DFT results

We ran optPBE-vdW on orthorhombic ordered Cd₀.₅Zn₀.₅S₀.₅Se₀.₅ (Pmm2, #25) (+2.4% biaxial strain in the (001) plane) and found that its theoretical Eg (direct) is 0.830 eV. As measured, Cd0.5Zn0.5S0.5Se0.5 (wurtzite, P63mc) has a band gap of 2.43 eV (film, 300 K, optical transmission).